compound & symmetry & system & functional & remark & result & measured \\
\hline
Sr$_{2}$CN$_{2}$F$_{2}$ & P$\bar{3}$m1 & - & HISS & - & theoretical electronic band gap 5.59 eV & - \\
rhombohedral graphite (carbon) & R$\bar{3}$m & -2% axial strain in the [11$\bar{2}$0] direction & GFN1-xTB (tight binding) & - & mean atomic volume 8.4 A^3/atom & unstrained C (R-3m): volume 8.74 Å³/atom (diffraction) \\
Ti2V3Fe & R-3m & - & MACE-MPA-0 (machine-learned potential) & doubtful: it relaxed to a cell whose proportions differ from the given one's by over 8% & mean atomic volume 14.3 A^3/atom & - \\
Ca$_{3}$AlO & Pm$\bar{3}$m & - & HSE03 & - & bulk elastic modulus 53 GPa & - \\
ScGaAlN3 & P3m1 & +0.75% biaxial strain in the (0001) plane & PET-MAD-S 1.6 (machine-learned potential) & - & strain energy per atom 1.989 meV per atom; mean in-plane stress σ$_{∥}$ (positive = tensile) 4.359 GPa & - \\
Sr$_{2}$HgO$_{3}$ & I4/mmm & - & PBEsol+U & - & m$_{h}$* (harmonic average over directions) 0.710 m₀ & - \\
hexagonal magnesium boron nitride & - & (11$\bar{2}$0) plane strained biaxially by +1%, remaining dimensions unchanged & r2SCAN+rVV10 & - & theoretical minimum vertical band gap 1.798 eV & - \\
alpha-VIr & Cmmm & -1.5% uniaxial strain along [100], other dimensions held & HSEsol & without LO-TO splitting & top zone-centre optical mode 415 1/cm & - \\